DFT results

At the r²SCAN level, Al2N4SbTi8 (space group Pmm2) shows a magnetic moment of 0.0 μB/atom. According to r²SCAN, Pr2VO4(AsO4) (space group I-4m2) (remark: 4f moments left out) has a magnetic moment of 0.0 μB/atom. At the r²SCAN level, the (210) surface of VMn (space group Pm-3m) shows a surface energy of 2.4 J/m2. According to r²SCAN, Al12La11O35 (space group Amm2) has a density of 6.15 g/cm³, a cohesive energy of 6.71 eV/atom and a states at Fermi level of 0.228 per eV per atom. According to r²SCAN, scheelite GeHfO4 has an electron self-trapping energy of 0.56 eV, a depth of the self-trapped electron's level of 2.02 eV and a self-trapping energy of an electron on a metal or metalloid of 0.56 eV. According to r²SCAN, As3Sc4Se (space group P-6m2) has a magnetic moment of 0.0 μB/atom. According to r²SCAN+rVV10, the BeCdSiTe4 (110) surface (space group I-4) has a surface energy of 0.5 J/m2. At the r²SCAN level, Al2GeN4Zn (space group I-42m) shows a shear modulus of 117 GPa and a Young's modulus of 294 GPa. According to r²SCAN+rVV10, the F24P8PtRu (021) surface (space group Cmm2) has a surface energy of 0.1 J/m2. According to r²SCAN+rVV10, As8BrIn23MnSe23 (space group Cm) has a formation energy of -0.6 eV/atom. At the r²SCAN level, Ga2Ni3Zr (space group P63/mmc) (remark: the magnetic order is undecided) shows a magnetic moment of 0.0 μB/atom. According to r²SCAN+D4, 2Ha-Se2Ta (remark: the magnetic order is undecided) has a largest atomic moment of 0.40 μB, a magnetisation of 0.14 T, a size of the spin polarisation at Fermi level of 37 % and a lead of parallel spins over the best other order of 2 meV per magnetic atom. At the r²SCAN+rVV10 level, Cs2In5Pt3 (space group R-3m) shows a formation energy of -0.5 eV/atom. As measured, B2S3 (phase not stated) has a density of 1.93 g/cm³. According to vdW-DF3-opt2, B2S3 (space group Cm) has a density of 2.23 g/cm³ and an energy above competing phases of 73 meV/atom. According to r²SCAN, the (110) surface of NdMgSi2 (space group I41/amd) has a surface energy of 1.1 J/m2. Experimentally, SiO2 (P41212) has a volume of 14.36 Å³/atom (301 K, diffraction). According to r²SCAN, α-cristobalite SiO2 (space group P41212) has a volume of 14 Å³/atom. According to HSE06, BaCs8O9Ti2 (space group P-1) has a calculated least direct gap of 2.93 eV. At the r²SCAN level, the Ga2N3Ti4 (0001) surface (space group P-3m1) shows a surface energy of 1.1 J/m2. According to r²SCAN, the (100) surface of CaNi4Sn (space group F-43m) has an adsorption energy of whole NH3 in r2SCAN of -0.87 eV. According to r²SCAN+rVV10, Bi3CuZr2 (space group P-4m2) (remark: the magnetic order is undecided) has a magnetic moment of 0.0 μB/atom. According to r²SCAN, Ca3MnN3 (space group R-3) has a shear modulus of 55 GPa and a Young's modulus of 137 GPa. According to r²SCAN, the AgSn2Te3 (110) surface (space group P4/mmm) has a surface energy of 0.3 J/m2. According to r²SCAN, Al4Ni13Pd2W (space group P4/m) has a shear modulus of 96 GPa and a Young's modulus of 250 GPa. According to r²SCAN, BiPd4Pt4S (space group I4/mmm) has a shear modulus of 31 GPa and a Young's modulus of 82 GPa. At the HSEsol level, HgO7Zn6 (space group R3) shows a calculated band gap of 1.6 eV. At the r²SCAN level, the K2O4SnZn (100) surface (space group I-4) (remark: on (100), next to O and Zn) shows an energy of H2's fragments side by side in r2SCAN of -0.68 eV. At the r²SCAN level, Pd4TlAs2 (space group R-3m) shows a density of 9.55 g/cm³, an energy above competing phases of 100 meV/atom, a cohesive energy of 3.71 eV/atom and a states at Fermi level of 0.50 per eV per atom. At the r²SCAN+rVV10 level, Br3OPa (space group C2/m) shows a shear modulus of 9 GPa and a Young's modulus of 25 GPa. At the a hybrid's calculation of manganese's light (HSE06 ΔSCF on r²SCAN+U's structure, scaled to measurement) level, LiMg6Zn3Be3ScS14 (space group Pm) (ion: Mn2+) shows an energy of Mn²⁺'s emission of 1.93 eV. According to r²SCAN+rVV10, the (010) surface of PbF3 (space group P21/m) has a semilocal ionisation energy of 8.78 eV and a semilocal electron affinity of 6.29 eV. According to r²SCAN+rVV10, the (301) surface of BaVO3Cl (space group Pnma) has a surface energy of 0.6 J/m2. According to r²SCAN+rVV10, Na2Ba4C12H7 (space group P3m1) has a calculated band gap of 0.0 eV.